{"compound": "Bi₂O₂Se", "space_group": "I4/mmm, no. 139", "method": "HSEsol", "lattice parameter a [Å]": 3.844, "c [Å]": 12.084, "experimental value": "a = 3.88, c = 12.16 Å (tetragonal layered)"}
{"compound": "Ni2VGa", "space_group": "Fm-3m", "method": "RPBE", "lattice parameter a [Å]": 5.853, "experimental value": "a = 5.806 Å (diffraction)"}